formula & symmetry & case & functional & remark & result & observed \\
\hline
ordered AgIn$_{0.5}$Ga$_{0.5}$ & P4/mmm, tetragonal & - & SG4 & - & volume 18 Å³ per atom & - \\
F$_{6}$NaRb$_{2}$Rh & No. 225 & - & PET-OMAD-S (machine-learned potential) & without LO-TO splitting & highest zone-center phonon frequency 537 cm⁻¹ & - \\
KSeO$_2$H & P2$_1$/m, monoclinic & - & DFT (PBEsol) & - & lowest optical phonon at the zone centre (negative if imaginary) 55.14 cm⁻¹; mean electronic relative permittivity 3.187; long-wavelength refractive index (mean over directions) 1.785 & - \\
InAlPAs & R3m & - & DFT (r2SCAN) & without LO-TO splitting & highest zone-center phonon frequency 419 cm⁻¹ & - \\
Ir2MgGa & Fm-3m & - & DFT (r2SCAN) & - & density of states within about 0.2 eV of the Fermi level 0.246 states/eV per atom; mean Fermi velocity 10.29 10⁵ m/s; Drude plasma energy (mean over directions) 7.036 eV; resistivity times mean free path, ρλ (mean over directions) 10.77 10⁻¹⁶ Ω m² & - \\
GaAlNP & P-4m2, tetragonal & - & PET-OMat-S (machine-learned potential) & - & formation energy -0.5 eV per atom & - \\
beta-Y2Si2O7 & C2/m & - & rev-vdW-DF2 & - & volume 13 Å³ per atom & volume 12.92 Å³/atom (280 K, diffraction) \\
TiWAlC & P-3m1 & - & PET-MAD-S 1.6 (machine-learned potential) & - & formation energy -0.4 eV per atom & - \\
wurtz-stannite Cu$_2$CdSiS$_4$ & - & - & DFT (r2SCAN) & - & static dielectric constant 9 & - \\
La$_3$AlO & Pm-3m, cubic & shear strain of +2.25% between the [110] and [001] directions & DFT (r2SCAN) & without LO-TO splitting & highest zone-center phonon frequency 353 cm⁻¹ & - \\
BaScSn & P4/nmm, tetragonal & - & HISS & - & lowest optical phonon at the zone centre (negative if imaginary) 72.32 cm⁻¹ & - \\
Hf$_2$SnN & P6$_3$/mmc, hexagonal & in the Ti$_2$SnN lattice & DFT (PBEsol) & - & resistivity from phonons at 300 K (in the basal plane) 8.158 μΩ cm; resistivity from phonons at 300 K (along c) 23.90 μΩ cm; electron-phonon coupling constant λ 0.357; electrons' mean free path at 300 K 10.69 nm & - \\
Hg2SnSiSb4 & I-4 & - & DFT (PBEsol) & - & lowest optical phonon at the zone centre (negative if imaginary) 20.23 cm⁻¹ & - \\
MgZnCuInS4 & I-4 & - & PET-OMat-S (machine-learned potential) & - & formation energy -0.8 eV per atom & - \\
BaSrSeSO8 & P3m1 & - & DFT (r2SCAN) & - & mean electron effective mass 0.68 electron masses & - \\
LaAg$_2$Ga$_2$ & I4/mmm, tetragonal & - & DFT (r2SCAN) & doubtful & lowest optical phonon at the zone centre (negative if imaginary) 52.09 cm⁻¹ & - \\
ordered In$_{1.5}$Al$_{0.5}$Se$_3$ & R3, rhombohedral & - & DFT (r2SCAN) & - & lattice constant a 6.800 Å; lattice constant c 18.29 Å; density 5.748 g/cm³; mean distance to the nearest neighbour 2.614 Å; shortest distance from Al to its first shell of neighbours 2.556 Å; longest distance from Al to its first shell of neighbours 2.618 Å & - \\
SrGeNb$_2$O$_8$ & C2/m, monoclinic & ε$_{biax}$ = -2% in the (001) plane & DFT (PBEsol) & - & lowest optical phonon at the zone centre (negative if imaginary) 46.04 cm⁻¹ & - \\
Ta$_4$WRe & P4/mmm, tetragonal & - & DFT (PBEsol) & - & density of states within about 0.2 eV of the Fermi level 0.654 states/eV per atom; shear modulus (Hill average) 101.7 GPa; Young's modulus (Hill average) 269.1 GPa; elastic constant C11 409.5 GPa; elastic constant C12 188.7 GPa; elastic constant C13 175.6 GPa & - \\
WIrCu & P4/nmm, tetragonal & in the RuIrCu lattice & DFT (r2SCAN) & - & mean distance to the nearest neighbour 2.555 Å; mean distance from the W site to its 12 nearest neighbours 2.745 Å & - \\
GaAlNAs & R3m, rhombohedral & in the GaAlNP lattice & rVV10 & - & density of states within about 0.2 eV of the Fermi level 0.119 states/eV per atom & - \\
NaCeSe2 & R-3m & - & DFT (PBEsol) & without LO-TO splitting & highest zone-center phonon frequency 172 cm⁻¹ & - \\
NbNi$_2$ & Cmcm, orthorhombic & ε$_{biax}$ = +1.6% in the (001) plane, all other strains zero & hybrid DFT (HSE06) & doubtful; without LO-TO splitting & highest zone-center phonon frequency 239 cm⁻¹ & - \\
ZnInGaSe$_2$STe & P1, triclinic & - & WC & - & hole mass (harmonic mean over directions) 0.255 m_e; energy of mixing from ZnInGaSe3Te and ZnInGaS3Te in the P1 structure 1.283 meV/atom & - \\